First-principles data

formula  space group  system  theory  remark  result  experimental value
GaInNa2Te4  I-42m  -  HISS  -  calculated minimum vertical band gap 1.686 eV; harmonic average of the effective mass of holes over crystal directions 0.884 m_e  -
GaInN2  I-42d  -1% (001) biaxial strain  HSE  -  calculated minimum vertical band gap 1.557 eV  In0.5Ga0.5N (alloy, wurtzite, P63mc): band gap 1.75 eV (film, 295 K, optical absorption)
GaO6SSb  P312  -  mTASK  -  calculated minimum vertical band gap 2.568 eV  -
Pb5SeTe4  R-3m  -  HSE  -  calculated minimum vertical band gap 1.101 eV  -
Br2HgO2SnSr  Cm  -  HSE12s  -  calculated minimum vertical band gap 3.350 eV  -
GeP  R-3m  -  HSE06+D3(BJ)  doubtful  calculated minimum vertical band gap 1.561 eV  GeP (C2/m): band gap 0.9 eV
AlHg2LiSe4  I-4  +3% (110) biaxial strain  LC-ωPBE+SOC  -  calculated minimum vertical band gap 5.889 eV  -
Ba2OS3Ti  Immm  using the Ba2HfOS3 cell parameters  HSE  -  calculated minimum vertical band gap 1.814 eV  -